Zr2Fe12As7 [No. 6] | r2SCAN | volume: 14.2 Å3/atom
Pt2AsTe [P-6m2] | r2SCAN | volume: 19.9 Å3/atom
C5H11N3S [P21/c] | r2SCAN+rVV10 | volume: 8.6 Å3/atom; vs experiment: volume = 9.18 Å³/atom (213 K, diffraction)
NiRu2 [No. 15] | r2SCAN | volume: 12.5 Å3/atom